First-principles data

Ag₂ZrTeO₆ (space group R-3) by DFT (r2SCAN) => rms vibrational amplitude of silver along a single axis at T = 298 K 0.102 Å, rms vibrational amplitude of zirconium along a single axis at T = 298 K 0.059 Å, rms vibrational amplitude of tellurium along a single axis at T = 298 K 0.051 Å, rms vibrational amplitude of oxygen along a single axis at T = 298 K 0.090 Å
NiCoGaO₄ (space group P4₁22), at a temperature of 300 K by r²SCAN+U => 50% quantile of the κL-weighted phonon frequency distribution 79 1/cm, 90% quantile of the κL-weighted phonon frequency distribution 144 1/cm
CaFeTi(PO₄)₃ (space group R3c) by r²SCAN+U => phonon contribution to the Helmholtz free energy (T = 50 K) 90 meV per atom, phonon contribution to the Helmholtz free energy (T = 100 K) 89 meV per atom, phonon contribution to the Helmholtz free energy (T = 200 K) 81 meV per atom, phonon contribution to the Helmholtz free energy (T = 298 K) 67 meV per atom, phonon contribution to the Helmholtz free energy (T = 600 K) -7 meV per atom, phonon contribution to the Helmholtz free energy (T = 1000 K) -156 meV per atom
KTlO₂ (space group R-3m), at a temperature of 300 K by DFT (r2SCAN) => κph 4.7 W/m-K, lattice contribution to thermal conductivity in the isotopically pure limit 4.7 W/m-K, lattice thermal conductivity at a grain size of 100 nm 3.6 W/m-K, lattice thermal diffusivity 2.0 mm²/s, ρc_v 2.34 MJ/(m³ K), anharmonic phonon linewidth as a percentage of phonon frequency (weighted by heat capacity) 4.3
strontium trisulfide (SrS₃) (space group P-42₁m) by DFT (r2SCAN) => Fröhlich binding energy for holes 102 meV, Fröhlich binding energy for electrons 52 meV
Na2Si2S5 (space group Cmcm) by DFT (r2SCAN) => static k value 9.1
AuAlSe2 (space group Ibam), at 600 K by r²SCAN+rVV10 => cubic anharmonic force as a percentage of the harmonic force at classical thermal displacements 27, percent of heat-carrying phonon scattering due to four-phonon processes 24, tunnelling contribution as a percentage of thermal conductivity 5
SrLa₂S₂F₄ (space group I4/mmm) by DFT (r2SCAN) => electronic contribution to the dielectric constant 4.16, vibrational part of the static dielectric constant 9.58, index of refraction 2.04, birefringence Δn 0.283, below-gap reflectance 0.117, optical polarizability 19.9 Å³ per formula unit
CaTiN₂ (space group Pmmn), CB electrons by HSE06+SOC => largest ratio of power factor to scattering time at 300 K 7.6 ×10¹⁰ W/(m K² s), largest ratio of power factor to scattering time at 600 K 14 ×10¹⁰ W/(m K² s), largest ratio of power factor to scattering time at 900 K 20 ×10¹⁰ W/(m K² s)
Mn₃Cr₂Si₃O₁₂ garnet by r²SCAN+U => mean atomic volume 10.2 Å³/atom; vs experiment: volume 10.22 Å³/atom (diffraction)
ScWN₃ (space group R3c) by r²SCAN+SOC => Seebeck coefficient S of the undoped material at 900 K -535 μV/K
CaSc₂TiO₆ (space group R3), hole-type charge carriers by HSE06+SOC => absolute Seebeck coefficient S(T = 600 K) at doping level N = 1e+18 cm⁻³ 819 μV/K, absolute Seebeck coefficient S(T = 600 K) at doping level N = 1e+19 cm⁻³ 620 μV/K, absolute Seebeck coefficient S(T = 600 K) at doping level N = 1e+20 cm⁻³ 422 μV/K, absolute Seebeck coefficient S(T = 600 K) at doping level N = 1e+21 cm⁻³ 228 μV/K